Computed values

crystal, symmetry, system, experiment, theory, remark, result
ordered TaAs0.5P0.5, #44, "Nb(Ta) (next to 2 As and 4 P), 25% Nb-doped", -, DFT-PBEsol, -, a 3.358 Å; lattice parameter b 3.386 Å; unit-cell parameter c 11.46 Å; average distance from the impurity site to the 6 nearest atoms 2.563 Å; volumetric strain based on volume per atom 0.143 %
4H-Ag, -, "Cd(Ag) (site 2 of 2), on 1 of 36 sublattice sites", -, DFT-PBE, -, a 2.946 Å; unit-cell parameter c 9.550 Å; average distance from the impurity site to the 12 nearest atoms 2.952 Å; volumetric strain based on volume per atom 0.351 %
Ni8GeSi3, Pm, "Zn substituting for Ni (site 5 of 8), 1 in 16", -, DFT-PBEsol, -, a 4.962 Å; lattice parameter b 3.747 Å; unit-cell parameter c 7.103 Å; average distance from the impurity site to the 13 nearest atoms 2.575 Å; volumetric strain based on volume per atom 1.603 %
Bi2Se, #164, -, -, DFT-r2SCAN, -, a 4.233 Å; unit-cell parameter c 24.48 Å
rhombohedral FeF3, -, -, "a = 5.203 Å (295 K, time-of-flight neutron powder diffraction)", DFT-r2SCAN, not the ground state, a 5.020 Å; unit-cell parameter c 13.46 Å
ordered Zr0.5Ti0.5O2, #88, -, "Zr0.5Ti0.5O2 (orthorhombic, Pbcn): density = 5.15 g/cm³ (theoretical density from unit cell)", DFT-PBEsol, -, a 4.947 Å; unit-cell parameter c 10.41 Å; D_calc 5.293 g cm⁻³; mean NN distance 1.894 Å; closest atom–atom distance 1.845 Å
HfZrSi2O8, #119, "Bi(Si) (site 1 of 2), on 1 of 6 sublattice sites", -, DFT-PBEsol, -, a 6.613 Å; unit-cell parameter c 6.129 Å; average distance from the impurity site to the 4 nearest atoms 2.054 Å; volumetric strain based on volume per atom 3.296 %
HfTeS2, P21/m, "sheet, 1 layer", -, PBE+D3(BJ), "doubtful: differences from other cells or methods may come from unequal k-meshes, smearings or other settings", a 3.668 Å; lattice parameter b 5.102 Å